Calculated properties

Compound; Space group; System; Theory; Remark; Result; experiment
Ru; #225; -; DFT (PBE); -; "density of states within about 0.4 eV of the Fermi energy 1.069 states/eV per atom; direction-averaged ωp 10.69 eV; product of resistivity and electron mean free path, averaged over directions 3.471 10⁻¹⁶ Ω m²"; Ru (P63/mmc): product of resistivity and mean free path 5.06 10⁻¹⁶ Ω m² (film, by Fuchs' model, Fuchs-Sondheimer fit of resistivity against thickness)
WNbSe3Te; #156; I_Se defect (site 2 of 3), sublattice concentration 1/12; PBE+D3(BJ); doubtful: the average over energy may be far from the value at the Fermi level itself, and can even change the other way; density of states within about 0.4 eV of the Fermi energy 0.362 states/eV per atom; -
CuAgS2(010) slab; #14; d_slab = 9.3 Å; PBEsol+D3(BJ); doubtful: it includes the strain energy of another functional's geometry; E_surf 1.27 J/m²; -
VOCl; -; isolated sheet; DFT (PBEsol); -; "a-axis lattice constant 3.274 Å; lattice constant b 3.831 Å; geometric thickness (center to center of the outermost atoms) 4.958 Å"; -
VCrBr6; -; sheet; DFT (r2SCAN); -; calculated band gap Eg 0.00 eV; -
3C-GaP(110) slab; -; d_slab = 7.8 Å; revPBE; -; calculated direct gap Eg,dir 1.940 eV; bulk GaP (F-43m): smallest direct gap 2.9 eV (extrapolated to 0 K, photoconductivity)
3R-MoSSe; R3m; sheet, 2 layers; hybrid DFT (HSE06); doubtful; IP 4.86 eV; -
scheelite-type ZrSiO4(001) slab; -; d_slab = 13.1 Å; DFT (PBE); -; IP 7.55 eV; -
ordered RuBr1.5I1.5; #38; Se_I defect (site 2 of 2), sublattice concentration 1/12; PBE+D3(BJ); -; density of states within about 0.4 eV of the Fermi energy 0.684 states/eV per atom; -
Sb; -; film with its surfaces parallel to the (0001) planes, approximately 11 Å thick; DFT (PBE); doubtful; density of states within about 0.2 eV of the Fermi energy 0.061 states/eV per atom; -
tetragonal WSi2(110) slab; -; d_slab = 4.6 Å; DFT (PBEsol); -; "mean nearest-neighbour (NN) spacing 2.533 Å; z_max − z_min of the slab's atomic positions 2.435 Å; min. internuclear distance 2.533 Å"; -
ordered Hf0.5Zr0.5O2(100) slab; #59; d_slab = 3.6 Å; DFT (PBEsol); -; "mean nearest-neighbour (NN) spacing 1.980 Å; z_max − z_min of the slab's atomic positions 1.911 Å; min. internuclear distance 1.975 Å"; -